Crystal  Space group  Case  Method  Volume per atom [A^3/atom]  expt.
monoclinic yttrium indium sulfide (Y₃In₅S₁₂)  P2₁/m, monoclinic  -  r2SCAN  22.6  -
rhombohedral bismuth triselenide  R3̄m, rhombohedral  -  rev-vdW-DF2  29.1  volume = 28.38 Å³/atom (diffraction)
Cu2MgSiTeSe3  Pmn21  -  HSE06  23.6  -
monoclinic nickel iron sulfide (NiFeS₄)  P2₁/c, monoclinic  -  r2SCAN  14.2  -
monoclinic sodium indium antimonide (Na₃In₂Sb₃)  P2₁/m, monoclinic  treated as non-magnetic  r2SCAN+rVV10  29.9  -
CdBeS2  I-42d  -  HSE06+D3  18.3  -
cubic OsIrAl₂ intermetallic  Fm3̄m, cubic  -  r2SCAN  13.4  -
hcp hafnium  -  -  r2SCAN  22.4  volume = 22.38 Å³/atom (diffraction)
Ra3In4O9  R-3m  -  r2SCAN  15.8  -
monoclinic SrSiN₂  P2₁/c, monoclinic  -  r2SCAN  13.8  volume = 13.71 Å³/atom (150 K, diffraction)
monoclinic CuGaTeS  Cc, monoclinic  -  r2SCAN+rVV10  22.3  -
monoclinic BaSb₂Se₄  P2₁/c, monoclinic  -  r2SCAN  30.6  volume = 29.31 Å³/atom (diffraction)
tetragonal tungsten boride (W₃B₂)  I4₁/amd, tetragonal  -  r2SCAN  11.5  -
DyFe2Al  P-3m1  -  r2SCAN  16.7  -
hexagonal hafnium telluride (Hf₃Te₄)  P6₃/m, hexagonal  -  r2SCAN  29.2  -
monoclinic titanium carbide (Ti₄C₃)  C2/m, monoclinic  -  PBEsol  11.2  -
orthorhombic Y₄CN  Imma, orthorhombic  -  r2SCAN  21.9  -
monoclinic ordered AgGaTe₀.₅S₁.₅  C2, monoclinic  -  r2SCAN+rVV10  23.1  -
tetragonal Pb₁₈TiSiO₂₂  I4, tetragonal  treated as non-magnetic  HSE06+D3  17.5  -
chalcopyrite-type zinc silicon phosphide  -  -  HSE06  19.1  -
Ti2B3  Cmcm  -  r2SCAN  9.3  -
vanadium dioxide(B)  -  -  HSE06  11.3  volume = 11.42 Å³/atom (diffraction)
monoclinic K₂AuAsS₄  P2₁/m, monoclinic  -  r2SCAN+rVV10  26.2  -
monoclinic V₈NH₂  C2/m, monoclinic  -  r2SCAN  10.6  -
nordenskiöldine (CaSn(BO₃)₂)  -  -  HSE06  11.0  volume = 10.96 Å³/atom (diffraction)
hexagonal gadolinium dichloride  P6₃/mmc, hexagonal  -  r2SCAN+rVV10  25.9  -
Fe2Be3B  P63/mmc  -  r2SCAN  8.1  -
LiGaS2  Pna21  -  r2SCAN  20.1  volume = 20.01 Å³/atom (diffraction)
tetragonal yttrium tetraboride  P4/mbm, tetragonal  -  r2SCAN  10.1  volume = 10.16 Å³/atom (diffraction)
orthorhombic Ac₃P₂S  Immm, orthorhombic  -  PBEsol  29.2  -
tetragonal La₈Hf₁₅NbIr₁₆ intermetallic  P4̄m2, tetragonal  -  r2SCAN  22.3  -
Al8C5N  R-3m  -  r2SCAN  11.5  -